Within PBEsol, PbBa3O in Pm-3m, no. 221 (at the lattice parameters of Sr3PbO) (remark: doubtful: two programs disagree under PBEsol) is found to have an elastic stiffness c11 of 150.7 GPa and a longitudinal sound speed in the polycrystalline material of 4.138 km s⁻¹.
A 2D sheet of VPBr (biaxial strain ε∥ = +2%) was studied in HSE06 (remark: doubtful: a missing or small moment may come from starting with too little spin, or none), where its computed bandgap energy equals 0.00 eV.
Within r²SCAN+D3(BJ), WSe3 in P4/ncc, no. 130 is found to have a V/N of 28.6 Å3/atom.
Within RPBE+D3, ordered CuTe0.5Se0.5 in P-6m2, no. 187 is found to have a mean density of states in a window of roughly ±0.2 eV centred on EF of 0.579 states/eV per atom.
Fe5Sc in P6/mmm, no. 191 (P = 2 GPa) was studied in PBEsol, where its mean density of states in a window of roughly ±0.2 eV centred on EF equals 0.935 states/eV per atom, its spin polarisation of the electronic states near the Fermi level equals 5.92 % and its largest single-site spin moment (m_max) equals 1.927 μB.
Within PBEsol, ordered CuBr0.5I0.5 in R3m, no. 160 is found to have a hole effective mass (harmonic mean over directions) of 0.369 m_e.
Pd2AuHg in Fm-3m was studied in vdW-DF-cx, where its V/N equals 16.6 Å3/atom.
Fe2PtPd in P4/mmm was studied in PBE, where its net magnetization equals 1.64 μB per atom.
When Ta2MgO6 (P42/mnm) is measured, the optical gap is 4.28 eV (at an unstated temperature, from the absorption edge in transmission, on a single crystal). Within HSE06@PBE, Ta2MgO6 in P-42_1m, no. 113 is found to have a computed bandgap energy of 5.04 eV.
In experiments on unstrained Ga4CoTh (Cmcm), the band gap is 0 eV (metallic, no gap). Ga4CoTh in Cmcm, no. 63 (uniaxial [001] strain of -4.5%) was studied in r²SCAN+SOC, where its computed bandgap energy equals 0.00 eV.
CoCu2Sn in P4mm was studied in PBEsol, where its net magnetization equals 0.18 μB per atom.
SiAl2 in P-3m1, no. 164 was studied in PBE, where its mean density of states in a window of roughly ±0.2 eV centred on EF equals 0.403 states/eV per atom and its avg. Fermi velocity vF equals 13.21 10⁵ m/s.
Within PBEsol, YS in Fm-3m, no. 225 (at the lattice parameters of YSe) (remark: without LO-TO splitting) is found to have a maximum zone-center phonon frequency (no LO-TO splitting) of 232 cm⁻¹.
Within PBEsol0, BaSrZr2O6 in Pmm2 (+1.5% uniaxial strain along [001]) is found to have a computed direct band gap of 5.938 eV.
Within PET-OMAD-S (machine-learned potential), W3GeSi5 in Cm, no. 8 (uniaxial [010] strain of +3%) is found to have a strain energy of 14.63 meV atom⁻¹ and a uniaxial normal stress (compression negative) of 11.19 GPa.
Within PET-MAD-S 1.6 (machine-learned potential), NaSr2SiBr in P4mm is found to have a lowest zone-center optical phonon frequency (negative if imaginary) of 46.46 cm⁻¹.